DFT results

At the r²SCAN level, TaWO₄ [Cmmm] (remark: doubtful: it includes the strain energy of another functional's geometry) shows an E_f of -2.39 eV atom⁻¹. According to r²SCAN, In5AsSb4 [R3m] (remark: doubtful: it includes the strain energy of another functional's geometry) has an E_f of -0.26 eV atom⁻¹. As measured, CoSi2 (Fm-3m) has a formation enthalpy of -24.6 kcal/mol (298 K). At the PBEsol level, CoSi₂ [Cmce] shows an E_f of -0.54 eV atom⁻¹. At the revPBE level, Li₄NbAu₃O₈ [C2/m] shows an E_f of -1.15 eV atom⁻¹. At the PET-OMat-S (machine-learned potential) level, PbZnS₂ [R3̄m] shows an E_f of -0.47 eV atom⁻¹. At the LDA level, ScVMnCo [P4mm] (remark: doubtful: it includes the strain energy of another functional's geometry) shows an E_f of -0.20 eV atom⁻¹. Experimentally, IrSi (Pnma) has a formation enthalpy of -127.6 kJ/mol (powder, high-temperature mixing calorimetry). At the PBE level, IrSi [P2₁3] shows an E_f of -0.58 eV atom⁻¹. At the r²SCAN level, WHfO₄ [Pnc2] (remark: doubtful: it includes the strain energy of another functional's geometry) shows an E_f of -2.75 eV atom⁻¹. Experiment gives Cu2SnS3 (Cc) a formation enthalpy of -263.8 kJ/mol, or -0.4557 eV/atom (powder, measured enthalpy of 2CuS + SnS reaction). At the revTPSS level, monoclinic Cu₂SnS₃ (remark: doubtful: it includes the strain energy of another functional's geometry) shows an E_f of -0.25 eV atom⁻¹. According to rSCAN, Cd3S2Se [P3m1] has an E_f of -0.77 eV atom⁻¹. According to PET-OMAD-S (machine-learned potential), HfTi₂VSi₄ [Pmmm] has an E_f of -0.50 eV atom⁻¹. At the PET-OMat-S (machine-learned potential) level, Mn₃Pd [P6̄m2] shows an E_f of 0.06 eV atom⁻¹. According to PET-OMat-S (machine-learned potential), WAl [Cmme] has an E_f of 0.07 eV atom⁻¹. At the PBE+D3(BJ) level, ReSSe [R3m] shows an E_f of -0.25 eV atom⁻¹. At the revPBE level, Al₃P₂As [Imm2] (remark: doubtful: it includes the strain energy of another functional's geometry) shows an E_f of -0.58 eV atom⁻¹. According to PBEsol, RuAg [P4/mmm] has an E_f of 0.66 eV atom⁻¹. According to MACE-MPA-0 (machine-learned potential), a 2D sheet of ZrNbSe₂Te₂ has an E_f of -0.86 eV atom⁻¹. According to PBE, AgGaSeTe [P4/mmm] has an E_f of -0.16 eV atom⁻¹. Experimentally, Si3N4 (P31c) has a formation enthalpy of -828.7 kJ/mol (powder, 298.15 K, fluorine combustion calorimetry). At the PBEsol level, α-Si3N4 [P31c] shows an E_f of -1.26 eV atom⁻¹. According to PBE+D3, ZnSnO₂ [P4/nmm] (remark: doubtful: it includes the strain energy of another functional's geometry) has an E_f of -1.21 eV atom⁻¹. According to SevenNet-l3i5 (machine-learned potential), Ba₂ZrTiO₆ [Amm2] has an E_f of -3.16 eV atom⁻¹. At the PBEsol level, Mg₃Cd₂ZnSe₆ [P1] (P1 chemical order, 50% hetero-pairs) shows an E_f of -0.90 eV atom⁻¹. In experiments on ScN (NaCl type, Fm-3m), the formation enthalpy is -297.9 kJ/mol (298 K). According to PBE, ScN [P6₃/mmc] has an E_f of -1.60 eV atom⁻¹. At the PBE level, Ag5CuSn2 [Immm] shows an E_f of 0.09 eV atom⁻¹.